DFT results

open-framework silicon (Si24) (Cmcm) was studied in B3LYP, where its theoretical smallest direct gap equals 1.790 eV. Measurements on Si (Cmcm) find a smallest direct gap of 1.39 eV (powder, optical absorption edge).